Computed values

1. LaCuGa (Imm2), in the LaPdGa lattice: DFT (PBEsol) electrical resistivity at 300 K 64.8 uOhm cm
2. NbWGe2Si2 (P4mm): r2SCAN meta-GGA electrical resistivity at 300 K 18.1 uOhm cm
3. ZrAs (R3m): r2SCAN meta-GGA (remark: doubtful) electrical resistivity at 300 K 54.3 uOhm cm; vs experiment: ZrAs (P63/mmc): resistivity 393 μΩ cm (powder, 300 K, four-lead)
4. NbTiMo2Si4 (Pm): DFT (PBEsol) electrical resistivity at 300 K 78.5 uOhm cm
5. ScZrRu2 (P4/mmm): r2SCAN meta-GGA electrical resistivity at 300 K 3.7 uOhm cm
6. La2O (P4/mmm): DFT (PBEsol) electrical resistivity at 300 K 32.2 uOhm cm
7. W2RuPt (Cmmm): r2SCAN meta-GGA electrical resistivity at 300 K 10.4 uOhm cm
8. PtZnAg2 (P-6m2): r2SCAN meta-GGA electrical resistivity at 300 K 5.6 uOhm cm
9. AlB2-type ZrB2 (P6/mmm): DFT (PBEsol) electrical resistivity at 300 K 4.8 uOhm cm; vs experiment: resistivity 9.2 μΩ cm (hexagonal)
10. Ti2N (Pnnm), in the Zr2N lattice: DFT (PBEsol) electrical resistivity at 300 K 85.5 uOhm cm
11. HfNb5C3N3 (P3m1): DFT (PBEsol) electrical resistivity at 300 K 50.2 uOhm cm
12. Ti4RhPd (P4/mmm): DFT (PBEsol) electrical resistivity at 300 K 22.9 uOhm cm
13. ZrMoN (Pmn2_1), in the TiMoN lattice: r2SCAN meta-GGA electrical resistivity at 300 K 19.9 uOhm cm
14. Ca2Pd3Ag (R-3m): DFT (PBEsol) electrical resistivity at 300 K 11.4 uOhm cm
15. TaRuPtNi (Pmmm): r2SCAN meta-GGA electrical resistivity at 300 K 21.4 uOhm cm
16. Ta3Nb (Cmcm): DFT (PBEsol) electrical resistivity at 300 K 17.7 uOhm cm